Simulation summary

ZnCdMg2Te4 [I-42m, No. 121] was studied in hybrid DFT (HSE06), where its a equals 6.411 Å, its length of lattice vector c equals 25.58 Å, its mass density equals 4.655 g cm⁻³, its average nearest-neighbor distance ⟨dNN⟩ equals 2.727 Å, its smallest first-neighbour distance of tellurium equals 2.676 Å and its maximum first-shell bond length around tellurium equals 2.832 Å.

magnesium aluminium oxide spinel (+1.5% uniaxial deformation along [111]) was studied in r²SCAN+D3(BJ), where its volume per atom equals 9.4 Å³/atom. Experiment gives unstrained MgAl2O4 (Fd-3m) a volume of 9.45 Å³/atom (diffraction).

Within AM05, LiCa2AgCl6 [R3] (+1% biaxial strain in the (0001) plane) is found to have a volume per atom of 24.7 Å³/atom.

Fe2AsTe [P6_3/mmc, No. 194] was studied in MS0, where its volume per atom equals 15.7 Å³/atom.

Within DFT (r2SCAN), HfNb3O8 [Pmmm, No. 47] (+1% uniaxial deformation along [100]) is found to have an a of 3.051 Å, a lattice parameter b of 6.843 Å, a length of lattice vector c of 6.915 Å, a mass density of 6.731 g cm⁻³, an average nearest-neighbor distance ⟨dNN⟩ of 2.032 Å and a smallest first-neighbour distance of hafnium of 2.058 Å.

Within DFT (PBEsol), Cr2NiAu [P4/mmm] (+2.4% uniaxial strain along [110], other dimensions held) is found to have a net magnetization of 0.00 μB per atom.

Within hybrid DFT (HSE06), Ta4MoRuC2N4 [Cm] is found to have an average DOS within approximately ±0.4 eV of the Fermi level of 0.262 states/eV per atom.

Within hybrid DFT (HSE06), RhVTi [P2/c, No. 13] (+1.5% (001) biaxial strain) is found to have a volume per atom of 14.5 Å³/atom.

Within PET-OMat-S (machine-learned potential), Ca2ZrS2Se2 [I4/mmm] is found to have a softest optical mode frequency at q = 0 (negative if unstable) of -72.45 cm-1.

Within DFT (r2SCAN), SnV2 [I4/mmm, No. 139] (+3% (001) biaxial strain) is found to have an a of 3.355 Å, a length of lattice vector c of 8.623 Å, a mass density of 7.547 g cm⁻³, an average nearest-neighbor distance ⟨dNN⟩ of 2.691 Å, a smallest first-neighbour distance of tin of 2.756 Å and a maximum first-shell bond length around tin of 2.837 Å.

Ga2Y6O [Fm-3m, No. 225] was studied in DFT (r2SCAN), where its Poisson's ratio (Hill) equals 0.286, its polycrystalline P-wave velocity equals 4.540 km s⁻¹, its polycrystalline transverse sound velocity equals 2.485 km s⁻¹ and its Debye temperature ΘD from the average sound velocity equals 287.1 K.

CuNiLa2 [Amm2, No. 38] (+2.25% shear deformation between [100] and [001]) was studied in WC, where its average DOS within approximately ±0.2 eV of the Fermi level equals 0.971 states/eV per atom, its Fermi velocity averaged over the Fermi surface equals 2.837 10⁵ m/s, its strain energy per atom equals 0.429 meV per atom and its shear component of the stress tensor equals 0.384 GPa.

Within SevenNet-l3i5 (machine-learned potential), Cu2ZnGeSe3Te [Cm] (remark: without LO-TO splitting) is found to have a highest Γ-point phonon frequency of 235 cm-1.

Within PET-OMat-S (machine-learned potential), cadmium monosulfide [P3m1, No. 156] is found to have a volume per atom of 26.2 Å³/atom. As measured, CdS (F-43m) has a volume of 24.81 Å³/atom (diffraction).

Within hybrid DFT (HSE06), Al8GaInAs4P6 [Pm, No. 6] (-0.75% (001) biaxial strain) is found to have a computed lowest direct band-gap energy E_dir of 2.009 eV, a strain energy per atom of 1.555 meV per atom and an average in-plane stress (tensile positive) of -1.347 GPa.

Within hybrid DFT (HSE06), Zr2ZnMgP4O16 [C2/m, No. 12] (remark: doubtful: it includes the strain energy of another functional's geometry) is found to have an E_form of -2.74 eV atom⁻¹.

Within DFT (r2SCAN), CoAgI4 [C2, No. 5] is found to have a max. atomic spin moment ms of 2.369 μB.

Within DFT (r2SCAN), Ni3Pd2Fe2 [C2/m, No. 12] (-0.8% (001) biaxial strain) is found to have an average DOS within approximately ±0.2 eV of the Fermi level of 0.817 states/eV per atom, a spin polarization near EF of -69.18 % and a max. atomic spin moment ms of 3.098 μB.

Ir8Ni3 [C2/m] (at 2.5 GPa) was studied in SOGGA11, where its volume per atom equals 13.5 Å³/atom.

Within HSE06+D3, C5H6N2O5 [P-1] (at 4 GPa) is found to have a computed E_gap of 3.50 eV.

Within DFT (r2SCAN), Ag3NiCo2 [P3m1, No. 156] (+2% (0001) biaxial strain) is found to have a computed E_gap of 0.00 eV.

AuAgCs2Se2 [P-6m2, No. 187] was studied in DFT (r2SCAN), where its softest optical mode frequency at q = 0 (negative if unstable) equals 33.21 cm-1.

Within rMS-RPBEl, Na2CaBr4 [I4/mmm] is found to have a volume per atom of 38.1 Å³/atom.

Within MACE-MPA-0 (machine-learned potential), AlGaZn4O7 [P6_3/mmc, No. 194] is found to have a softest optical mode frequency at q = 0 (negative if unstable) of 27.31 cm-1.

Within vdW-DF2, CrNb5N6 [C2/m, No. 12] (remark: not the ground state; doubtful: it includes the strain energy of another functional's geometry) is found to have an E_form of -0.75 eV atom⁻¹.

Within M06-SX, cupric chromate [Cmcm, No. 63] is found to have a net magnetization of 0.17 μB per atom.

Ga7InTe2Se6 [P3m1, No. 156] (+0.8% (0001) biaxial strain) was studied in HSE06+D3, where its volume per atom equals 27.5 Å³/atom.

IrLaSbO6 [P312, No. 149] was studied in SevenNet-l3i5 (machine-learned potential), where its B0 equals 140 GPa.

Al4Co5Ge [P4/mmm, No. 123] (ferromagnetic (100) sheets with alternating magnetization) was studied in DFT (PBEsol), where its mass density equals 6.956 g cm⁻³ and its average nearest-neighbor distance ⟨dNN⟩ equals 2.436 Å.

CuRhLa2Ge4 [Amm2, No. 38] was studied in SevenNet-0 (machine-learned potential), where its softest optical mode frequency at q = 0 (negative if unstable) equals 39.89 cm-1.

VW4S6Se4 [P3m1] was studied in HISS, where its computed E_gap equals 0.00 eV.

Within DFT (r2SCAN), Rh3Mn2Sb [P-3m1, No. 164] (-3% (0001) biaxial strain) is found to have a volume per atom of 14.5 Å³/atom.